DFT results

Q: What does PBEsol+DMFT give for CuCo (space group No. 38)?
A: The largest long-lived d-shell local moment in the paramagnetic state is 1.112 Bohr magnetons, the highest instantaneous on-site magnetic moment of the d electrons is 1.659 Bohr magnetons and the quasiparticle mass enhancement is 2.831.

Task: estimate the mBEEF result for Zr2HfSc (space group No. 123).
Answer: formation energy from the elements 0.06 eV per atom

Task: estimate the PBEsol result for PbSn3O8 (space group No. 6).
Answer: average electron effective mass 0.15 m₀

Q: What does r²SCAN+D3(BJ)-ATM+SOC give for CuAgLa2 (space group No. 38)?
A: The cell volume per atom is 26.4 Å^3/atom.

Task: estimate the LDA result for Mg2Ni3As (space group R-3m).
Answer: DOS within ~0.2 eV of EF 0.520 states/eV per atom

Q: What does PET-OMAD-S (machine-learned potential) give for GaInV10 (space group No. 12) (-2% biaxial strain in the (100) plane) (remark: without LO-TO splitting)?
A: The highest phonon wavenumber at q = 0 (without LO–TO splitting) is 322 cm^-1.

Q: What does PBEsol give for zirconium carbosulfide MAX phase (+3% biaxial strain in the (10-10) plane, other dimensions held)?
A: The ρ(300 K) is 17.2 μΩ cm.
In experiments on unstrained Zr2CS (211 MAX phase, hexagonal, P63/mmc), the resistivity is 176 μΩ cm (ceramic, 99.2% dense, 293.15 K, four-probe).

Q: What does PBEsol give for InIr2Ge (space group No. 123)?
A: The bulk modulus is 212 GPa.

Q: What does GW (G0W0@r²SCAN) give for SiGe (space group No. 25)?
A: The calculated lowest direct bandgap is 1.245 eV.

Q: What does PBEsol give for Y3Rh2Ag (space group P4/mmm)?
A: The ρ(300 K) is 14.5 μΩ cm.

Q: What does EV93 give for Ga2TaAsO8 (space group Cmmm) (-3.6% biaxial strain in the (010) plane, other dimensions held)?
A: The direction-averaged optical dielectric constant is 4.378 and the directionally averaged long-wavelength refractive index is 2.092.

Q: What does SevenNet-0 (machine-learned potential) give for PbSn3Cs4Sb4 (space group No. 156) (-0.8% biaxial strain in the (10-10) plane)?
A: The strain energy Es is 0.345 meV per atom and the avg. in-plane stress (+ = tension) is -0.165 GPa.